Computed values

## InAlO3 (space group R3c)
HSE06@PBE results
calculated electronic band gap: 4.03 eV

## LuNaS₂ (space group R3̄m), +4.5% axial strain along [11̄00] at fixed cross-section
PBEsol results
ΔE vs. the undeformed cell: 14.21 meV atom⁻¹
σ_uniaxial (tensile > 0): 4.756 GPa

## Cu3Au-type HfRh₃, -1.2% isotropic strain within the (001) plane
LDA results
average DOS within approximately ±0.2 eV of the Fermi level: 0.917 states/eV per atom
mean Fermi velocity ⟨vF⟩: 4.236 10⁵ m/s

## BiKO₂ (space group R3̄m), external pressure of 5 GPa
HSE06@PBE results
calculated electronic band gap: 1.89 eV

## CsF₆RbZr (space group P3̄m1), +1.5% strain applied along the [11̄00] axis
r²SCAN results
mean atomic volume: 18.5 Å³/atom

## AlC₂V (space group P3m1), biaxially strained by +2% in the (0001) plane, cell otherwise fixed
PBEsol results
average DOS within approximately ±0.2 eV of the Fermi level: 0.287 states/eV per atom
⟨σ∥⟩ (tension positive): 9.437 GPa

## HfZrTiN3 (space group P3m1), +1.5% biaxial strain in the (0001) plane
WC results
average DOS within approximately ±0.2 eV of the Fermi level: 0.336 states/eV per atom

## HfO₄Sn (space group P4̄m2)
PBE results
calculated electronic band gap: 1.95 eV

## Co₃MoRu₃Ti (space group P4mm)
MACE-MPA-0 (machine-learned potential) results
remark: without LO-TO splitting
maximum zone-center phonon frequency (no LO-TO splitting): 220 cm^-1

## AsMn₂Na₂P (space group P4mm), collinear AFM, moments changing sign from one (001) plane to the next
AM05 results
average DOS within approximately ±0.4 eV of the Fermi level: 0.569 states/eV per atom
largest atomic spin magnetic moment: 1.548 Bohr magnetons

## Cl₆Cs₂GeSn (space group Pm)
SevenNet-0 (machine-learned potential) results
lowest q = 0 optical phonon frequency ν_opt (minus sign if imaginary): 12.78 cm^-1

## Ge₂O₆Sn (space group C2/c)
PBEsol results
lattice parameter a: 10.05 Å
b lattice parameter: 9.038 Å
lattice parameter c: 5.619 Å
crystallographic density Dx: 4.971 g/cm3
mean nearest-neighbor separation: 1.780 Å
interaxial angle β in the conventional cell: 109.5 °

## MoS₄Zr, sheet
PBE results
average DOS within approximately ±0.2 eV of the Fermi level: 0.596 states/eV per atom

## Ag₈O₆V (space group P6₃cm)
r²SCAN results
total magnetic moment per atom: 0.00 μB/atom

## cobalt pentlandite (Co₉S₈), +0.75% isotropic strain within the (110) plane
MACE-MPA-0 (machine-learned potential) results
mean atomic volume: 14.0 Å³/atom
experiment: unstrained Co9S8 (Fm-3m): volume 14.39 Å³/atom (diffraction)

## Ga₂In₃P₅ (space group R3m), biaxially strained by -4.5% in the (0001) plane, cell otherwise fixed
LDA results
average electron effective mass: 0.10 m0

## SSeZn₂ (space group P3m1), -0.75% isotropic strain within the (0001) plane
HSE06@PBE results
calculated electronic band gap: 2.78 eV

## Mo₂N (space group R3̄m)
LDA results
average DOS within approximately ±0.2 eV of the Fermi level: 0.577 states/eV per atom
mean Fermi velocity ⟨vF⟩: 4.024 10⁵ m/s

## HfNbO₄ (space group R3̄m), +1.2% strain applied along the [0001] axis
r²SCAN results
calculated electronic band gap: 0.00 eV

## In2Ga2N3As (space group Pmm2)
GFN1-xTB (tight binding) results
arithmetic mean of the Voigt and Reuss shear moduli: 28.79 GPa
isotropic Young's modulus in the Voigt–Reuss–Hill (VRH) scheme: 76.82 GPa

## HfMo2TiO8 (space group P2/m)
r2SCAN+D3(BJ) results
total magnetic moment per atom: 0.33 μB/atom

## Se₂Sn (space group Fd3̄m), with the lattice vectors of SnS₂
LDA results
lowest q = 0 optical phonon frequency ν_opt (minus sign if imaginary): 30.46 cm^-1

## In₄S₂SeTe (space group P3m1), -1.5% isotropic strain within the (0001) plane
PBE+D3(BJ) results
relative change in the (0001) interplanar spacing: 1.167 %

## Hf₂KO₆Sc (space group P4/mmm)
r²SCAN results
formation energy from the elements: -3.19 eV per atom